DFT results

Task: estimate the HSE12 result for a 2D form of hexagonal molybdenum ditelluride (#187) (2-layer slab).
Answer: computed smallest direct gap 1.611 eV and hole mass (harmonic mean over directions) 0.531 m_e
In experiments on bulk MoTe2 (P63/mmc), the smallest direct gap is 1.03 eV (room-temperature photoluminescence).

Q: What does HSE06 hybrid DFT give for orthorhombic Ba3MgGe2 (#72)?
A: The computed smallest direct gap is 0.466 eV and the hole mass (harmonic mean over directions) is 0.452 m_e.

Task: estimate the HSE12s result for rhombohedral CsRbHCl (#160).
Answer: computed smallest direct gap 4.455 eV

Q: What does PBEsol+D3(BJ) give for the monoclinic Ga5PAs2Sb2(0 1 0) surface (#8) (d_slab = 4.1 Å)?
A: The computed smallest direct gap is 1.593 eV.

Task: estimate the HISS+SOC result for the tetragonal CdSiN2(1 1 0) surface (#122) (d_slab = 10.1 Å).
Answer: computed smallest direct gap 3.434 eV

Q: What does HSE06+D3 give for monoclinic InSbS3 (#12)?
A: The computed smallest direct gap is 1.956 eV and the hole mass (harmonic mean over directions) is 0.796 m_e.

Task: estimate the r²SCAN+rVV10 result for the tetragonal SrGaAlSe4(1 0 1) surface (#125) (d_slab = 7.2 Å).
Answer: computed smallest direct gap 2.416 eV

Task: estimate the r2SCAN meta-GGA result for the (11-20) surface of CsAcS2 (R3m) (8.8 Å film).
Answer: computed smallest direct gap 2.959 eV